At the r²SCAN, of the electrons alone, at long wavelengths level, NaLi2TlCl6 (C2/m) shows a birefringence of 0.128 and a refractive index of 1.806.
At the DFT-r2SCAN level, Na4IrGe (I422) shows a density of 4.23 g/cm³, an energy above competing phases of 133 meV/atom and a states at Fermi level of 0.20 per eV per atom.
At the r²SCAN+rVV10 level, BaCu5AgP2 (P4/mmm, No. 123) shows a density of 6.98 g/cm³, an energy above competing phases of 19 meV/atom, a cohesive energy of 4.05 eV/atom and a states at Fermi level of 0.20 per eV per atom.
According to r²SCAN+rVV10 with independent particles and HSE06's gap, K2P2S6 (Immm) has an electronic permittivity by independent particles of 4.44, a spread of the onset of absorption between polarisations of 0.37 eV, a limiting solar efficiency of a film 500 nm thick of 6.1 % and an absorption coefficient at 589 nm of 0.00 per μm.
When YPdBi (F-43m) is measured, the band gap is 0.1 eV (4.6 K, scanning tunnelling spectroscopy). At the r²SCAN+rVV10 level, half-Heusler YPdBi (F-43m) shows a calculated least direct gap of 0.26 eV.
At the r²SCAN+rVV10 level, Ag2IrNbS4 (R3m, No. 160) shows a density of 6.79 g/cm³, an energy above competing phases of 41 meV/atom and a cohesive energy of 4.76 eV/atom.
At the r²SCAN+rVV10 level, Ba2AsCl (R-3m, No. 166) shows a density of 4.41 g/cm³, an energy above competing phases of 19 meV/atom and a cohesive energy of 4.22 eV/atom.
According to DFT-r2SCAN, RbBO2 (Fd-3m, No. 227) has a static permittivity of 15.
At the DFT-r2SCAN level, antiperovskite Lu3InN (Pm-3m, No. 221) shows a net moment of 0.0 μB per atom.
According to DFT-r2SCAN, NaTe2O6 (P1, No. 1) has a volume of 14 Å³ per atom.
At the DFT-r2SCAN level, anti-Ruddlesden–Popper Ca4As2O shows a static permittivity of 23.
According to r²SCAN+rVV10, KCrTe (P4/nmm, No. 129) has an energy of formation of -0.6 eV per atom.
According to r²SCAN+rVV10, TlAgI2 (I4/mcm, No. 140) has a hole mass in the heaviest direction of 1.03 mₑ, a holes' distance to the next band at their edge of 0.44 eV, an electrons' least distance to the next band, among the states near their edge of 1.21 eV, a holes' least distance to the next band, among the states near their edge of 0.31 eV, a greatest mass of either carrier in any direction of 1.03 mₑ and a greater of the two carriers' density-of-states masses of 0.74 mₑ.
At the r²SCAN+rVV10 level, MgBeSbN3 (P21, No. 4) shows a calculated band gap of 2.2 eV.
According to DFT-r2SCAN, CaEr2Hg6 (P6/mmm, No. 191) (remark: 4f moments left out; the magnetic order is undecided) has a net moment of 0.0 μB per atom.
At the DFT-r2SCAN level, KNa2B3O6 (C2/c, No. 15) shows an electronic permittivity of 2.36, a lowest optical vibration of 72 cm⁻¹, a highest vibration at Γ, with the longitudinal shift of 1565 cm⁻¹ and a polar coupling factor 1/ε∞ − 1/ε0 of 0.295.